Calculated properties

When Cu4Ag3 intermetallic (space group I4/mmm, #139) is calculated with r²SCAN, the theoretical density is 9.82 g/cm3, the formation energy ΔEcp relative to the most competing phases is 57 meV atom⁻¹, the cohesive energy Ec is 3.40 eV atom⁻¹ and the DOS at EF is 0.29 per eV per atom. We ran HSE06 on grumiplucite (Bi2HgS4) and found that its calculated band gap is 1.7 eV. Measurements on it find a band gap of 1.41 eV (powder, diffuse reflectance). When a (010) slab of HfGeTe4 (space group Cmc21, #36) is calculated with band alignment in G0W0 (on r2SCAN's bands), the G0W0 ionization potential is 5.18 eV, the electron affinity χ at the G_0W_0 level is 4.42 eV, the hole barrier height Φh from InP (G0W0, most stable facet) is -0.81 eV, the G0W0 limiting barrier height from InP is -0.81 eV and the electron injection barrier from InP at the most stable face (G0W0) is 0.11 eV. When iron incorporated on the aluminum sublattice (Fe(Al)) in Cu2Al2Se3S (space group C2, #5) is calculated with the study of a defect (r2SCAN, along one configuration coordinate), the defect emission linewidth (FWHM) at T = 300 K is 0.17 eV. We ran r²SCAN on the thallium dysprosium telluride TlDyTe4 (space group P4/nbm, #125) and found that its average volume per atom is 34 A^3/atom. When the niobium indium boride Nb2InB (space group P63/mmc, #194) is calculated with r²SCAN, the shear modulus G is 92 GPa and the E-modulus is 231 GPa. When Sr3Sb4 (space group Fdd2) is calculated with r2SCAN+rVV10, the magnetization M is 0.0 Bohr magnetons per atom. When Zn16RuSi15O48 (space group P1) is calculated with r²SCAN, the largest site-resolved magnetic moment is 1.03 μB and the magnetic polarization J is 0.03 T. We ran r2SCAN+rVV10 on the barium tantalum sulfide BaTaS3 (space group P63/mmc, #194) and found that its average volume per atom is 23 A^3/atom. Experiment gives it a volume of 23.31 Å³/atom (diffraction). We ran r2SCAN+rVV10 on the scandium tin oxide Sc6Sn2O (space group Fm-3m, #225) and found that its formation enthalpy is -1.2 eV atom⁻¹. When the (211) surface of SrAu4Cd2 (space group I4/mmm) is calculated with r²SCAN, the WF is 3.9 eV. When Bi8PdGe7Se20 (space group Cm) is calculated with r2SCAN+rVV10, the formation enthalpy is -0.3 eV atom⁻¹. We ran r²SCAN on FeNb2O6 (space group Pbcn) (remark: the magnetic order is undecided) and found that its largest site-resolved magnetic moment is 3.43 μB, its magnetic polarization J is 0.45 T and its magnetic energy difference ΔE = E_other − EFM (lowest-energy other order) is 0.0 meV per magnetic atom. In experiments on FeNb2O6 (Pbcn), the ordered moment is 3.87 μB (for Fe, 4.2 K). We ran r2SCAN+D4 on SbAsSe3 (space group Pnma, #62) and found that its calculated electronic band gap of an unsupported layer is 1.03 eV. We ran r²SCAN on a (0001) slab of RbNi2In9 intermetallic (space group P6/mmm, #191) and found that its adsorption energy of the undissociated H2 molecule with the r²SCAN meta-GGA is -0.07 eV. When a (100) slab of rhodium aluminum germanide RhAlGe (space group P21/m, #11) is calculated with r²SCAN, the hydrogen adsorption energy calculated with the r²SCAN functional is -0.131 eV, the energy of adsorption of CO (r²SCAN meta-GGA) is -0.73 eV and the r2SCAN adsorption energy of H relative to that of CO is 0.60 eV. We ran r²SCAN on LaMg6Sn2 (space group P4/mmm) and found that its bulk modulus is 48 GPa. We ran r2SCAN+rVV10 on Cu2SnSeS2 (space group Cmc21, #36) and found that its formation enthalpy is -0.4 eV atom⁻¹. We ran the study of doping limits (r2SCAN, against HSE06's band edges) on the cadmium gallium tin arsenide CdGa2SnAs4 (space group I-42m, #121) and found that its upper limit of the Fermi level under n-type doping, measured down from the CBM is -0.32 eV and its E_pin(p-type) − E_VBM is 0.15 eV. We ran r2SCAN+rVV10 on the calcium yttrium oxide CaY2O2 (space group I4/mmm, #139) and found that its formation enthalpy is -2.5 eV atom⁻¹. When a (111) slab of ZrPd2Cu intermetallic (space group I4/mmm, #139) is calculated with r²SCAN, the WF is 3.9 eV. When ZrPd6Au intermetallic (space group P4/mmm, #123) is calculated with GGA-PBEsol, the average volume per atom is 15 A^3/atom. When a (201) slab of niobium zinc silicide Nb4ZnSi (space group P4/mcc, #124) is calculated with r²SCAN, the WF is 3.9 eV. When the (331) surface of ScW24Mo7 (space group Fm-3m) is calculated with r²SCAN, the surface energy per unit area is 3.5 J/m². We ran GGA-PBEsol on the iron aluminum silicide Fe3Al2Si3 (space group P-1, #2) (compare: elements) and found that its V_PBEsol is 11.94 A^3/atom and its PBEsol formation enthalpy ΔHf at 0 K is -0.557 eV atom⁻¹. Experimentally, it has a volume of 12.54 Å³/atom (293 K, diffraction). We ran r²SCAN on the tantalum phosphide TaP2 (space group C2/m, #12) and found that its theoretical density is 8.44 g/cm3, its formation energy ΔEcp relative to the most competing phases is -59 meV atom⁻¹, its cohesive energy Ec is 5.65 eV atom⁻¹ and its DOS at EF is 0.05 per eV per atom. Measurements on it find a density of 8.41 g/cm³ (NbAs2 type). We ran r²SCAN on the (331) surface of In (space group Fm-3m) and found that its surface energy per unit area is 0.4 J/m². As measured, In (phase not stated) has a mean surface energy of 0.674 J/m² (high temperature, printed temperature unit doubtful). When ErPt7 intermetallic (space group Fm-3m, #225) is calculated with r²SCAN, the shear modulus G is 63 GPa and the E-modulus is 174 GPa. When a (130) slab of Hf3SiN (space group Cmcm, #63) is calculated with the study of adsorption in BEEF-vdW (on RPBE's structures), the BEEF-vdW ensemble uncertainty in the H adsorption energy is 0.07 eV. We ran r2SCAN+rVV10 on a (211) slab of zirconium titanium oxide Zr2TiO6 (space group Pbcn, #60) and found that its surface energy per unit area is 1.5 J/m². When the scandium gallium technetium oxide Sc11Ga20TcO48 (space group F222, #22) is calculated with r²SCAN, the formation enthalpy is -2.6 eV atom⁻¹. When Zr2Zn2In intermetallic (space group Cmmm, #65) (temperature: 1200) is calculated with PET-MAD, by classical dynamics, the linear thermal expansivity α averaged over 300–1200 K in MD with a foundation potential is 14.8 10⁻⁶/K.